Mo₆SnAs (space group No. 200) by revTPSS => average DOS within approximately ±0.2 eV of the Fermi level 0.590 states/eV per atom
SbBiCl₄I₄ (space group No. 47) by vdW-DF-cx => average DOS within approximately ±0.2 eV of the Fermi level 0.634 states/eV per atom
Zr₃Mo₃C₄Si₂ (space group No. 164) by revPBE (remark: doubtful: it includes the strain energy of another functional's geometry) => E_form -0.51 eV per atom
Ge₂Sc₂S₅ (space group No. 164) by HSEsol => calculated Eg^dir 1.320 eV
BiTeF (space group P63mc) by PET-MAD-S 1.6+D3(BJ) (machine-learned potential) => Hill shear modulus 10.70 GPa, modulus of elasticity (Hill average) 28.79 GPa, single-crystal elastic constant C11 78.02 GPa, single-crystal elastic constant C12 30.81 GPa, single-crystal elastic constant C13 16.43 GPa, single-crystal elastic constant C33 30.91 GPa
GeHfO₄ (space group No. 14) by DFT-PBE => E_form -2.51 eV per atom
HfWSi₂ (space group No. 123) by DFT-PBEsol (remark: doubtful: it includes the strain energy of another functional's geometry) => E_form -0.25 eV per atom
Li3Ag (space group Fm-3m), +1.6% biaxial strain in the (001) plane by MACE-MPA-0 (machine-learned potential) => strain energy per atom 0.190 meV per atom, direction-averaged in-plane stress σip (positive for tension) 0.137 GPa
Fe3Co2Cu7 (space group P-4m2), at 16 GPa by EAM (force field) => average volume per atom 10.7 Å³/atom
PbGeZrTiO₆ (space group No. 25) by DFT-PBEsol => lowest ω_opt(Γ) (< 0 if imaginary) -110.9 1/cm
rutile iridium(IV) oxide by optB88-vdW => average volume per atom 10.9 Å³/atom [experiment: volume = 10.68 Å³/atom (diffraction)]
WMoS2Se2 (space group Pm), +3% biaxial strain in the (001) plane by DFT (LDA) => orientationally averaged effective hole mass (harmonic average) 0.638 m_e